First-principles data

- Ni2GeSi (Pmc21): LDA lattice parameter a 3.394 Å, lattice parameter b 5.579 Å, lattice parameter c 5.132 Å, density ρ 7.452 g/cm^3, ⟨d$_{NN}$⟩ 2.268 Å, shortest center-to-vertex distance in the Ni coordination polyhedron 2.245 Å
- TlGaTeSe (Ima2): GGA-PBEsol lattice parameter a 6.555 Å, lattice parameter b 8.214 Å, lattice parameter c 8.178 Å, density ρ 7.250 g/cm^3, ⟨d$_{NN}$⟩ 2.704 Å
- Co2NiCu2 (R3m), -0.5% biaxial strain in the (0001) plane: GGA-PBEsol lattice parameter a 2.456 Å, lattice parameter c 30.57 Å, density ρ 9.470 g/cm^3, ⟨d$_{NN}$⟩ 2.433 Å, shortest center-to-vertex distance in the Cu coordination polyhedron 2.456 Å, d$_{max}$ from Cu to its first coordination shell 2.533 Å
- InGa$_2$AlSb$_4$ (Pmm2): r²SCAN lattice parameter a 4.416 Å, lattice parameter b 4.420 Å, lattice parameter c 12.50 Å, density ρ 5.228 g/cm^3, ⟨d$_{NN}$⟩ 2.689 Å, shortest center-to-vertex distance in the In coordination polyhedron 2.801 Å
- Eu$_4$Sn$_2$Si$_3$Ge (Amm2): PBE+U lattice parameter a 4.682 Å, lattice parameter b 10.54 Å, lattice parameter c 10.55 Å
- TlAlAs$_2$ (P4/mmm), 4.5 GPa: GGA-PBEsol lattice parameter a 3.443 Å, lattice parameter c 6.669 Å, density ρ 8.006 g/cm^3, ⟨d$_{NN}$⟩ 2.748 Å, shortest center-to-vertex distance in the Al coordination polyhedron 2.743 Å, d$_{max}$ from Al to its first coordination shell 2.743 Å
- TiNiGe (Pnma), 3 GPa: GGA-PBEsol lattice parameter a 6.134 Å, lattice parameter b 3.685 Å, lattice parameter c 7.040 Å, density ρ 7.479 g/cm^3, ⟨d$_{NN}$⟩ 2.410 Å, shortest center-to-vertex distance in the Ni coordination polyhedron 2.329 Å; vs measured: TiNiGe (NiTiSi type, Pnma) at ambient pressure: density = 7.11 g/cm³ (293 K, X-ray density, X-ray diffraction); TiNiGe (Pnma): a = 6.244, b = 3.747, c = 7.147 Å (powder, experimental cell quoted from ICSD 53862, on the paper's own axes)
- Mn$_2$Fe$_2$Co$_{10}$NiPd (I4/mmm), +1% (001) biaxial strain: GGA-PBEsol lattice parameter a 5.035 Å, lattice parameter c 13.74 Å, density ρ 9.302 g/cm^3, ⟨d$_{NN}$⟩ 2.452 Å, shortest center-to-vertex distance in the Mn coordination polyhedron 2.435 Å, d$_{max}$ from Mn to its first coordination shell 2.518 Å
- Ge$_7$Si (Pmm2), +3% (100) biaxial strain: GGA-PBEsol lattice parameter a 3.946 Å, lattice parameter b 8.237 Å, lattice parameter c 5.813 Å, density ρ 4.715 g/cm^3, ⟨d$_{NN}$⟩ 2.467 Å, shortest center-to-vertex distance in the Si coordination polyhedron 2.442 Å
- Na$_2$Pb$_2$Cl$_3$I$_3$ (P-4m2): GGA-PBE lattice parameter a 5.816 Å, lattice parameter c 12.63 Å, density ρ 3.683 g/cm^3, ⟨d$_{NN}$⟩ 3.145 Å, shortest center-to-vertex distance in the I coordination polyhedron 3.087 Å, d$_{max}$ from I to its first coordination shell 4.112 Å
- MnI2 (C2/m), -1.6% uniaxial strain along [010]: rev-vdW-DF2 lattice parameter a 7.145 Å, lattice parameter b 4.019 Å, lattice parameter c 6.766 Å, density ρ 5.277 g/cm^3, ⟨d$_{NN}$⟩ 2.863 Å, shortest center-to-vertex distance in the Mn coordination polyhedron 2.863 Å; vs measured: unstrained MnI2 (hexagonal, P-3m1): density = 5.04 g/cm³ (298 K)
- Sc3LaB (Pm-3m): LDA lattice parameter a 4.743 Å, density ρ 4.428 g/cm^3, ⟨d$_{NN}$⟩ 2.568 Å